ordered Sn₀.₅Ge₀.₅O₂ (I4̄m2), (100) biaxial strain, ε = -4.5% | PET-OMAD-S+D3(BJ) (machine-learned potential) | energy difference ΔE with respect to the unstrained lattice: 55.36 meV/atom | average of the two in-plane principal stresses (tension taken as positive): -17.68 GPa
rock-salt MgS (Fm-3m) | hybrid DFT (HSE06) | calculated minimum vertical band gap: 4.937 eV
niobium mononitride (P6₃mc) | DFT (r2SCAN) | cell volume per atom: 13.1 Å³/atom [measured: NbN (Fm-3m): volume 10.47 Å³/atom (diffraction)]
rhombohedral germanium monotelluride, under uniaxial strain of -2% in the [11̄00] direction | SevenNet-l3i5 (machine-learned potential) | energy difference ΔE with respect to the unstrained lattice: 1.867 meV/atom | uniaxial stress (tension positive): -1.032 GPa
rock-salt titanium monocarbide | DFT (PBEsol) | cell parameter a: 4.295 Å | calculated density: 5.021 g/cm^3 | mean NN distance: 2.147 Å | mean interatomic distance between carbon and its 6 nearest neighbouring atoms: 2.147 Å [measured: a = 4.329 Å (NaCl (B1) type, stoichiometric composition), density 4.938 g/cm³ (NaCl type, X-ray density)]
Sn2GeSi (P-4m2) | GFN1-xTB (tight binding) | cell volume per atom: 27.9 Å³/atom
hexagonal diamond Si (P63/mmc), +1.5% uniaxial strain along [11-20], other dimensions held | MACE-MPA-0 (machine-learned potential) | energy difference ΔE with respect to the unstrained lattice: 2.258 meV/atom | uniaxial stress (tension positive): 2.326 GPa
TiMo (Pm-3m) | MACE-MPA-0 (machine-learned potential) | isotropic aggregate VP: 4.347 km/s | transverse elastic wave velocity in the polycrystal: 1.230 km/s | Debye temperature ΘD from the average sound velocity: 166.2 K
zinc-blende ZnS (F4̄3m) | DFT (PBE) | enthalpy of formation: -0.82 eV/atom [measured: formation enthalpy -206.1 kJ/mol]
hcp magnesium metal, 2 GPa | DFT-LDA | wavenumber of the lowest-lying optical phonon at the Brillouin zone centre (negative if imaginary): 139.4 1/cm
wurtzite boron monophosphide, 2 GPa | WC | average electron effective mass: 0.34 m₀ [measured: BP (zincblende, F-43m) at ambient pressure: electron mass 0.67 m_e (300 K)]
Sn3Ge5 (P-43m) | GFN1-xTB (tight binding) | ΔE_mix vs. Fd3̄m Ge and Fd3̄m Sn: -183.4 meV/atom
rutile SnO2 (P42/mnm) | PET-MAD-S 1.6 (machine-learned potential) (remark: without LO-TO splitting) | highest Γ-point phonon frequency: 759 1/cm [measured: highest zone-centre phonon 779.2 cm⁻¹ (rutile, powder, Raman)]
C15 ZrV2 (Fd-3m) | DFT (PBEsol) (remark: without LO-TO splitting) | highest Γ-point phonon frequency: 259 1/cm
β-zirconium (Im3̄m) | DFT (PBEsol) | cell volume per atom: 21.8 Å³/atom [measured: volume 23.72 Å³/atom (diffraction)]
K4H3Cl (Pm-3m) | DFT (PBEsol) | calculated density: 1.601 g/cm^3 | mean NN distance: 2.934 Å | cell parameter a: 5.868 Å | mean interatomic distance between chlorine and its 6 nearest neighbouring atoms: 2.934 Å | mean interatomic distance between hydrogen and its 6 nearest neighbouring atoms: 2.934 Å